First-principles data

When AsGaSZn (space group R3m, No. 160) is calculated with HSE, the calculated energy band gap is 2.0 eV.
When manganese orthotellurate (space group R-3, No. 148) is calculated with r²SCAN, the calculated energy band gap is 1.1 eV. In the lab, it shows a band gap of 2.6 eV (powder, UV-vis diffuse reflectance).
We ran HSE on arcanite (potassium sulfate) and found that its calculated energy band gap is 7.4 eV.
When CuGd3O6 (space group P-1, No. 2) is calculated with HSE, the calculated energy band gap is 2.2 eV.
When strontium peroxide (space group C2/c, No. 15) is calculated with HSE, the calculated energy band gap is 5.2 eV.
When ZrW2O8 (space group C2/c) is calculated with DD-r2SCANH with spin-orbit coupling, the calculated energy band gap is 5.8 eV. Measurements on ZrW2O8 (P213) find an optical gap of 4.0 eV (at an unstated temperature).
When PrAgSn (space group P63mc) is calculated with r²SCAN (remark: 4f levels left out), the calculated energy band gap is 0.0 eV.
When ordered Hf0.0625Ti0.9375S2 (space group R-3m, No. 166) is calculated with r2SCANh, the calculated energy band gap is 0.3 eV.